DFT results

- monoclinic Rb₃BaBiP₄O₁₄ [P2₁]: r2SCAN atomic volume 16.8 Å^3/atom [expt.: volume 16.76 Å³/atom (273 K, diffraction)]